formula  space group  system  method  remark  result  experiment
Pt2Pd5(001)  C2/m, no. 12  d_slab = 18.2 Å  PET-OMAD-S (machine-learned potential)  -  specific surface energy 1.88 J/m2  -
TiMoAlC  P63mc, no. 186  neutral V(Mo), 32-site supercell, all Δμ = 0 relative to the elemental phases  vdW-DF3-opt2  -  formation enthalpy 3.51 eV  -
Mn5CuGe2  Amm2, no. 38  -  DFT-r2SCAN  -  average DOS within approximately ±0.4 eV of the Fermi level 0.547 states/eV per atom; spin polarization ratio near the Fermi energy -7.79 %; maximum local spin moment 3.507 μB; mixing energy relative to Mn3Ge and Cu3Ge in the P63/mmc structure 11.44 meV per atom  -
HfCoSi(100)  P4/nmm, no. 129  d_slab = 5.5 Å  DFT (LDA)  -  vacuum work function 4.11 eV  -
USbTe  P4/nmm, no. 129  -  PBEsol+SOC  -  average DOS within approximately ±0.4 eV of the Fermi level 1.823 states/eV per atom; maximum local spin moment 1.968 μB; max. abs. orbital moment on a single atom 2.946 μB  ordered moment 1.93 μB (tetragonal P4/nmm, single crystal, for U, magnetization)
IrBiSe  P213  -  DFT-HSE06  -  E_form -0.41 eV/atom  -
Sr3SSe2(11-20)  P-3m1, no. 164  d_slab = 4.3 Å  r2SCAN+D3(BJ)-ATM  -  ionisation energy 4.76 eV  -
Mg2Hf2SbAs  Cmcm, no. 63  -  DFT-HSE06  -  calculated E_gap 0.00 eV  -
HfTi2N3  P-1, no. 2  neutral Hf(Ti) (site 2 of 2), calculated in a cell of 24 atoms  DFT-HSE06  -  average DOS within approximately ±0.4 eV of the Fermi level 0.324 states/eV per atom  -
open-framework Si (Si24)  -  -  DFT-r2SCAN  -  cell length a 3.829 angstrom; lattice parameter b 10.72 angstrom; length of lattice vector c 12.69 angstrom  a = 3.815, b = 10.684, c = 12.628 Å (single crystal, 100 K, single-crystal X-ray diffraction, on the paper's own axes)
Ca2Au4Zn3Ga  C222, no. 21  -  DFT-HSE06  -  average DOS within approximately ±0.4 eV of the Fermi level 0.345 states/eV per atom  -
Si5C  Cmc21, no. 36  -  DFT-PBEsol  -  average DOS within approximately ±0.4 eV of the Fermi level 0.110 states/eV per atom  -
Sn2GeSi(10-10)  P-3m1, no. 164  H-terminated 3.7 Å slab  DFT-PBEsol  -  E_surf with the bulk solid and H2 molecules as reference states 0.224 J/m2  -
ZrNbTe4  P-3m1  -  rVV10  -  cell length a 3.864 angstrom; length of lattice vector c 13.64 angstrom  -
TaCoNiSi3  R3m  (11-20) surface, 7.7 Å film  DFT-HSE06  -  calculated E_gap 0.00 eV  -
CaAs2(010)  Pnma, no. 62  d_slab = 7.6 Å  DFT-r2SCAN  -  average distance from each atom to its closest neighbor 2.594 angstrom; slab thickness between the outermost nuclei 6.067 angstrom; minimum distance between any two atoms 2.416 angstrom  -
ZrNiBi(110)  F-43m, no. 216  d_slab = 4.4 Å  DFT-r2SCAN  -  specific surface energy 1.10 J/m2  -
Fe2Pd8Ag  -  (100) film, about 13 Å thick (on the ordered crystal's own axes), with Ru for the outermost Fe  DFT-r2SCAN  -  calculated E_gap 0.00 eV  -
Sn3Ge2SiN8  R3m, no. 160  neutral V(N) (site 3 of 4), calculated in a cell of 56 atoms  DFT-r2SCAN  doubtful: the moment doesn't fit the electron count, so bands are partly filled on this k-mesh  total magnetization of the cell 0.750 μB; maximum local spin moment 0.104 μB  -
CaAu2GaAl  P4/nmm, no. 129  -  DFT-r2SCAN  -  cell length a 4.347 angstrom; length of lattice vector c 10.67 angstrom; crystallographic density Dx 8.740 g/cm3; average distance from each atom to its closest neighbor 2.705 angstrom; minimum distance between any two atoms 2.525 angstrom  -
V4CP2N  P-3m1, no. 164  O(N), site fraction 1/4  TM  -  average DOS within approximately ±0.4 eV of the Fermi level 0.621 states/eV per atom  -
Cd2ZnSeTe2  Cm, no. 8  Br(Se), site fraction 1/6  DFT-HSE06  -  calculated width of the largest electronic gap close to EF 1.654 eV; calculated electronic gap between occupied and empty levels 0.000 eV  -
NbMoAlC  P63mc, no. 186  neutral V(Al), 32-site supercell, all Δμ = 0 relative to the elemental phases  r2SCAN+SOC  doubtful: it includes the strain energy of another functional's geometry  formation enthalpy 2.65 eV  -
CdHgC4N4Se4  P1, no. 1  Bi(Se), site fraction 1/8  DFT-r2SCAN  -  total magnetization of the cell 1 μB  -
FeB-type ZrGe  -  -  r2SCAN+D3(BJ)  -  average DOS within approximately ±0.4 eV of the Fermi level 0.291 states/eV per atom  -
Ni2In-type Zr2Al  -  -  DFT-HSE06  -  second-order elastic constant C33 202.5 GPa; second-order elastic constant C44 69.19 GPa; ν (Hill average) 0.266; vL (polycrystal) 5.796 km s⁻¹; transverse elastic wave velocity in the polycrystal 3.274 km s⁻¹; Debye temperature ΘD from the average sound velocity 396.2 K  -
W3Mo3RuIr  R3, no. 146  Cu(Ir), site fraction 1/4  r2SCAN-L  -  average DOS within approximately ±0.4 eV of the Fermi level 0.979 states/eV per atom  -
Hf2S3Se  Pm, no. 6  2D sheet, 1L  DFT (LDA)  -  electron affinity χ 5.33 eV  -
tetragonal YOCl  P4/nmm  -  HSE06@PBE  -  calculated lowest direct band-gap energy E_dir 6.652 eV  -
MnSbTe  -  neutral V(Mn) in a sheet, 36-site supercell, all Δμ = 0 relative to the elemental phases  DFT-HSE06  doubtful: it includes the strain energy of another functional's geometry  formation enthalpy 5.17 eV  -
SrMgCu2Zn2  P-3m1, no. 164  -  DFT-PBEsol  -  second-order elastic constant C33 80.45 GPa; second-order elastic constant C44 20.48 GPa; ν (Hill average) 0.289; vL (polycrystal) 4.226 km s⁻¹; transverse elastic wave velocity in the polycrystal 2.302 km s⁻¹; Debye temperature ΘD from the average sound velocity 286.6 K  -
Y2NiN2  I4/mmm, no. 139  -  MACE-MPA-0 (machine-learned potential)  -  compression modulus 147 GPa  -